Simulation summary

When C15 ZrCr$_2$ (No. 227) is calculated with BEEF-vdW, the net magnetic moment is 0.00 μB per atom. We ran r²SCAN+D4 on α-bismuth telluride and found that its isotropic shear modulus is 16.8 GPa, its isotropic Young's modulus is 41.6 GPa, its isotropic Poisson's ratio is 0.237, its elastic constant C11 is 67.2 GPa, its elastic constant C12 is 17.7 GPa and its elastic constant C13 is 15.6 GPa. In experiments on it, the shear modulus is 18 GPa (polycrystal, 300 K, resonant ultrasound), the Young's modulus is 32 GPa, the C11 is 68.47 GPa (single crystal, 300 K, sound velocity), the C12 is 21.8 GPa (280 K, ultrasound) and the C13 is 27 GPa (280 K, ultrasound).